- SnZrSe4 (#65): PET-OMAD-S (machine-learned potential) V/N 26.5 Å3/atom
- PtRh5B6 (#155), under biaxial strain of -0.5% in the (0001) plane: MACE-MPA-0 (machine-learned potential) V/N 10.3 Å3/atom
- TaHfZr2Ge4 (#47): DFT (PBE) V/N 18.6 Å3/atom
- Ti2Zr3O10 (#139): DFT (PBE) V/N 10.5 Å3/atom
- Al2GaIn2Sb5 (#44): DFT (PBE) V/N 32.5 Å3/atom
- MoWN2 (#156), under biaxial strain of -2% in the (0001) plane: DFT (PBE) V/N 9.9 Å3/atom
- Ge7Si3 (#160), pressurized to 0.5 GPa: Tersoff (force field) V/N 21.7 Å3/atom
- CuSe2NbO7 (#63): vdW-DF-cx V/N 13.1 Å3/atom
- Fe3In2ScO9 (#36): PBE+U V/N 12.0 Å3/atom
- HgSiN2 (P3m1), at 10 GPa: DFT (PBE) V/N 11.9 Å3/atom
- Cu9NiPt2 (#123), under biaxial strain of -3% in the (110) plane: PW91 V/N 12.1 Å3/atom
- CuAl2 (#12): EAM (force field) V/N 13.5 Å3/atom [lab value: CuAl2 (I4/mcm): volume 14.96 Å³/atom (diffraction)]
- calcium hexaboride (#221), under biaxial strain of +0.8% in the (110) plane: rVV10 V/N 10.2 Å3/atom [lab value: unstrained CaB6 (Pm-3m): volume 10.17 Å³/atom (diffraction)]
- Al3Ga2NP4 (#8): GFN1-xTB (tight binding) V/N 19.7 Å3/atom
- AlIn2P3 (#156): GFN1-xTB (tight binding) V/N 24.7 Å3/atom
- ScV2N2Br (P-6m2), +1.5% uniaxial strain along [1-100]: PET-OMat-S (machine-learned potential) V/N 13.4 Å3/atom